Compound; Symmetry; Case; Method; Remark; Result; measured
rock salt burnt lime; Fm3̄m; substitutional In on the Ca site (In_{Ca}), 1 out of 27; DFT (r2SCAN); -; "a-axis lattice constant 4.801 Å; mean dopant-site bond length (CN = 6) 2.462 Å; change in average atomic volume 0.392 %"; -
RuInSn; P4/mbm; -; DFT (PBEsol); -; "a-axis lattice constant 6.358 Å; unit cell dimension c 5.879 Å; calculated density 9.352 g/cm³; mean nearest-neighbour distance 2.742 Å; mean Ru–neighbor distance (10 nearest neighbors) 2.790 Å"; -
β-Sr2SiO4; P21/c; -; hybrid DFT (HSE06); -; "a-axis lattice constant 5.699 Å; cell parameter along the b axis 7.099 Å; unit cell dimension c 11.02 Å; calculated density 4.501 g/cm³; mean nearest-neighbour distance 1.870 Å; conventional unit-cell parameter β 117.7 deg"; "a = 5.661, b = 7.081 Å (298 K, synchrotron powder X-ray diffraction, on the paper's own axes); Sr2SiO4 (orthorhombic, Pnma): density 4.506 g/cm³"
Ca₂CdSbBi; Cmc2₁; -; DFT (PBEsol); -; "a-axis lattice constant 4.668 Å; cell parameter along the b axis 17.47 Å; unit cell dimension c 7.163 Å; calculated density 5.952 g/cm³; mean nearest-neighbour distance 3.008 Å; shortest interatomic distance 2.888 Å"; -
A15 trivanadium silicide; -; -; DFT (r2SCAN); -; "a-axis lattice constant 4.678 Å; calculated density 5.869 g/cm³; mean nearest-neighbour distance 2.408 Å; mean V–neighbor distance (14 nearest neighbors) 2.718 Å"; a = 4.712 Å, density 5.74 g/cm³ (cubic)
FePt2Ni; P4/mmm; -; DFT (PBEsol); -; "a-axis lattice constant 3.810 Å; unit cell dimension c 3.638 Å"; a = 3.871, c = 3.635 Å (ferronickelplatinum)
Sc₃Pd₁₂Al; P4/mmm; substitutional Au on the Pd site (Au_{Pd}) (site 2 of 5), 1 out of 24; DFT (r2SCAN); -; "a-axis lattice constant 3.972 Å; unit cell dimension c 15.69 Å; mean dopant-site bond length (CN = 12) 2.760 Å; change in average atomic volume 0.542 %"; -
palladium monoselenide; R3m; -; DFT (r2SCAN); -; "a-axis lattice constant 10.72 Å; unit cell dimension c 3.477 Å"; -
CsCl-type RhIn; -; substitutional Si on the In site (Si_{In}), 6.25% Si-doped; DFT (r2SCAN); -; "a-axis lattice constant 3.191 Å; mean dopant-site bond length (CN = 8) 2.598 Å; change in average atomic volume -1.207 %"; -
L10 VPt; -; -; DFT (PBEsol); -; "a-axis lattice constant 2.670 Å; unit cell dimension c 3.861 Å; calculated density 14.84 g/cm³; mean nearest-neighbour distance 2.670 Å; mean V–neighbor distance (12 nearest neighbors) 2.690 Å"; a = 2.694, c = 3.88 Å (diffraction)
Cd3Zn3S2Se4; Pm; As substituting for S (next to 2 Cd and 2 Zn), 1 in 4; DFT (r2SCAN); -; "a-axis lattice constant 7.063 Å; cell parameter along the b axis 4.108 Å; unit cell dimension c 10.24 Å; mean dopant-site bond length (CN = 4) 2.485 Å; change in average atomic volume 0.977 %"; -
γ-Ba₄Ta₂O₉; P6₃/m; substitutional Sr on the Ta site (Sr_{Ta}), 1 out of 4; DFT (r2SCAN); -; "a-axis lattice constant 6.110 Å; unit cell dimension c 17.21 Å; mean dopant-site bond length (CN = 3) 2.432 Å; change in average atomic volume 4.631 %"; -
Mo₃S₅Se; P3m1; substitutional N on the S site (N_{S}) (site 2 of 5), 1 out of 20; r2SCAN+rVV10; -; "a-axis lattice constant 3.188 Å; unit cell dimension c 18.59 Å; mean dopant-site bond length (CN = 3) 2.003 Å; change in average atomic volume -1.419 %"; -
Ca₅Ge₃O; Fmmm; -; DFT (r2SCAN); -; "a-axis lattice constant 10.94 Å; cell parameter along the b axis 10.95 Å; unit cell dimension c 14.72 Å"; -
Nb₃Ir; Pm3̄n; substitutional Si on the Ir site (Si_{Ir}), 25% Si-doped; DFT (r2SCAN); -; "a-axis lattice constant 5.132 Å; mean dopant-site bond length (CN = 12) 2.843 Å; change in average atomic volume -0.849 %"; -
InClBr₂; P1; -; r2SCAN+D3(BJ); -; "a-axis lattice constant 6.588 Å; cell parameter along the b axis 6.654 Å; unit cell dimension c 6.664 Å"; -
Cs2SiH2F4; C2/m; -; DFT (r2SCAN); -; "a-axis lattice constant 10.57 Å; cell parameter along the b axis 5.951 Å; unit cell dimension c 4.924 Å; calculated density 3.991 g/cm³; mean nearest-neighbour distance 1.968 Å; conventional unit-cell parameter β 92.83 deg"; -
Ca₃Au₈Si₃; P1̄; substitutional Pd on the Au site (Pd_{Au}) (site 4 of 4), 1 out of 16; DFT (PBEsol); -; "a-axis lattice constant 4.479 Å; cell parameter along the b axis 8.234 Å; unit cell dimension c 8.434 Å; mean dopant-site bond length (CN = 11) 2.860 Å; change in average atomic volume -0.706 %"; -
HfTiSb; P4/nmm; In substituting for Sb, 1 in 8; DFT (r2SCAN); -; "a-axis lattice constant 3.920 Å; unit cell dimension c 7.857 Å; mean dopant-site bond length (CN = 9) 2.868 Å; change in average atomic volume 0.284 %"; -
LaCu₂Bi₂S₂O₄; I4/mmm; -; r2SCAN+D3(BJ); -; "a-axis lattice constant 3.918 Å; unit cell dimension c 23.64 Å"; -
Cd₂Zn₃SSe₄; C2; substitutional Mg on the Zn site (Mg_{Zn}) (next to 1 S and 3 Se), 1 out of 9; DFT (r2SCAN); -; "a-axis lattice constant 12.96 Å; cell parameter along the b axis 5.828 Å; unit cell dimension c 9.132 Å; mean dopant-site bond length (CN = 4) 2.531 Å; change in average atomic volume 0.994 %"; -
Rh₄NiZnIn₂; P4/mmm; substitutional Sn on the In site (Sn_{In}) (site 2 of 2), 25% Sn-doped; DFT (r2SCAN); -; "a-axis lattice constant 4.375 Å; unit cell dimension c 6.148 Å; mean dopant-site bond length (CN = 8) 2.638 Å; change in average atomic volume -0.045 %"; -
B2 PdAl; -; substitutional Pb on the Al site (Pb_{Al}), 1 out of 16; DFT (r2SCAN); -; "a-axis lattice constant 3.080 Å; mean dopant-site bond length (CN = 8) 2.808 Å; change in average atomic volume 2.752 %"; -
Cd₂SeTe; P4/nmm; -; DFT (r2SCAN); -; "a-axis lattice constant 4.176 Å; unit cell dimension c 11.81 Å; calculated density 6.956 g/cm³; mean nearest-neighbour distance 2.829 Å; shortest interatomic distance 2.765 Å"; -
YRu₂CP; C2/c; substitutional Ca on the Y site (Ca_{Y}), 1 out of 6; DFT (r2SCAN); -; "a-axis lattice constant 3.784 Å; cell parameter along the b axis 10.96 Å; unit cell dimension c 7.031 Å; mean dopant-site bond length (CN = 4) 2.651 Å; change in average atomic volume 0.090 %"; -
In₃Al₃PAs₅; P1; substitutional Sn on the P site (Sn_{P}), 1 out of 4; DFT (r2SCAN); -; "a-axis lattice constant 4.146 Å; cell parameter along the b axis 8.319 Å; unit cell dimension c 9.319 Å; mean dopant-site bond length (CN = 4) 2.681 Å; change in average atomic volume 1.537 %"; -
TaRuCoPt; Pmmm; substitutional Mn on the Co site (Mn_{Co}), 1 out of 8; DFT (PBEsol); -; "a-axis lattice constant 3.733 Å; cell parameter along the b axis 3.765 Å; unit cell dimension c 3.927 Å; mean dopant-site bond length (CN = 12) 2.704 Å; change in average atomic volume 0.435 %"; -
TlFeS₂; C2/m; -; DFT (r2SCAN); "not the ground state; doubtful"; "a-axis lattice constant 11.61 Å; cell parameter along the b axis 5.059 Å; unit cell dimension c 6.781 Å"; a = 11.636, b = 5.304, c = 6.799 Å (X-ray diffraction, on the paper's own axes)
TiGeO₄; Pmc2₁; substitutional N on the O site (N_{O}) (next to 2 Ge and 1 Ti), 1 out of 16; DFT (PBEsol); -; "a-axis lattice constant 3.654 Å; cell parameter along the b axis 8.657 Å; unit cell dimension c 5.130 Å; mean dopant-site bond length (CN = 3) 1.970 Å; change in average atomic volume 0.785 %"; -
ZrTi2N4; Cmcm; Sb substituting for Ti, 12.5% Sb; DFT (r2SCAN); -; "a-axis lattice constant 2.995 Å; cell parameter along the b axis 9.851 Å; unit cell dimension c 10.01 Å; mean dopant-site bond length (CN = 6) 2.103 Å; change in average atomic volume 1.677 %"; -
HfZr₃Sb₂As₂; P3m1; substitutional Zn on the As site (Zn_{As}) (next to 6 Zr), 1 out of 8; DFT (r2SCAN); -; "a-axis lattice constant 3.921 Å; unit cell dimension c 13.36 Å; mean dopant-site bond length (CN = 6) 2.702 Å; change in average atomic volume 0.083 %"; -
plumbous oxide; P6₃mc; -; r2SCAN+rVV10; -; "a-axis lattice constant 3.982 Å; unit cell dimension c 12.19 Å"; -